Computed values

Formula	Symmetry	System	Theory	Remark	Result	experimental value
AgCrO2	C2/m	-	MACE-MPA-0 (machine-learned potential)	doubtful	volume 12.7 Å³ per atom	AgCrO2 (R-3m): volume 11.90 Å³/atom (diffraction)
O3-sodium cobalt oxide	-	at 10 GPa	revPBE	doubtful	electron effective mass 1.17 electron masses	-
CsLuC<sub>2</sub>O<sub>6</sub>	C2/c	at 20 GPa	PBEsol	-	static dielectric constant 7.5	-
BeCd<sub>2</sub>HgS<sub>4</sub>	Pmm2	-	PBEsol	-	density 5.365 g/cm³; mean distance to the nearest neighbour 2.318 Å; lattice constant a 3.893 Å; lattice constant b 7.891 Å; lattice constant c 5.670 Å; mean distance from the S site to its first shell of neighbours 2.375 Å	-
Ge<sub>2</sub>CO<sub>2</sub>	I-4m2	-1% biaxial strain in the (001) plane	HSE06@PBE	-	calculated smallest direct gap 2.801 eV	-
dialuminum tritelluride (Al<sub>2</sub>Te<sub>3</sub>)	R3	-	PBEsol+D3(BJ)	-	volume 29.2 Å³ per atom	-
NaLaZrTiO6	P2/m	-	r2SCAN	-	volume 12.6 Å³ per atom	-
Rb2PtCl4	P4/mmm	-	revPBE	doubtful	hole mass (harmonic mean over directions) 8.581 m_e	-
Fe<sub>2</sub>Co<sub>3</sub>Ni<sub>3</sub>	Pmmm	+4.5% biaxial strain in the (001) plane	CHGNet 0.3.0 (machine-learned potential)	-	energy relative to the unstrained cell 9.531 meV/atom; mean in-plane stress, positive in tension 3.112 GPa	-
wurtzite CdTe	P63mc	-	PBE	-	calculated band gap 0.61 eV	CdTe (wurtzite, P63mc): band gap 1.53 eV (nanostructure, micro-photoluminescence)
LaGeNO2	Pmma	-	MS2	doubtful: it includes the strain energy of another functional's geometry	formation energy -1.98 eV per atom	-
CdZnS<sub>2</sub>	P-4m2	-4.5% uniaxial strain along [100], other dimensions held	PBE	without LO-TO splitting	highest zone-center phonon 312 cm⁻¹	-
trilithium bismuthide (Li<sub>3</sub>Bi)	P6<sub>3</sub>/mmc	+0.8% uniaxial strain along [11-20]	vdW-DF-C09	without LO-TO splitting	highest zone-center phonon 414 cm⁻¹	-
Sc<sub>3</sub>InN<sub>4</sub>	R-3m	+0.8% biaxial strain in the (0001) plane	PET-MAD-S 1.6 (machine-learned potential)	-	volume 11.7 Å³ per atom	-
Ge<sub>3</sub>Si<sub>5</sub>	P3m1	-	PBE	-	lattice constant a 3.927 Å; lattice constant c 12.97 Å; density 3.435 g/cm³; mean distance to the nearest neighbour 2.405 Å; shortest distance from Ge to its first shell of neighbours 2.417 Å; longest distance from Ge to its first shell of neighbours 2.445 Å	-
TaVS<sub>2</sub>Se<sub>2</sub>	P3m1	on the lattice of TaMoS2Se2	LDA	-	magnetic moment 0.12 μB per atom	-
In<sub>3</sub>AlN<sub>2</sub>Sb<sub>2</sub>	Pmm2	-0.8% uniaxial strain along [010]	PBEsol	-	density of states within about 0.2 eV of the Fermi level 0.361 states/eV per atom; energy relative to the unstrained cell 0.381 meV/atom; uniaxial stress, positive in tension -0.515 GPa	-
GdNaInHg	P4/nmm	-	PBE	-	magnetic moment 1.79 μB per atom	-
HfZrSnSe6	P3m1	-1% biaxial strain in the (0001) plane	PBE0@PBE	-	calculated smallest direct gap 2.314 eV	-
VSSe	-	sheet	r2SCAN	-	largest spin moment on one atom 1.077 μB	-
MgCdSn<sub>2</sub>O<sub>6</sub>	R3	-	r2SCAN	-	hole mass (harmonic mean over directions) 2.369 m_e	-
TiReB	Fmmm	-	MACE-MPA-0 (machine-learned potential)	-	volume 11.9 Å³ per atom	-
SiSe2	P-3m1	-	GW (G0W0 from PBE)	-	calculated band gap 1.01 eV	SiSe2 (phase not stated): band gap 2.4 eV
AsNbO<sub>4</sub>	Pnna	-	PBEsol	-	electron effective mass 1.03 electron masses	-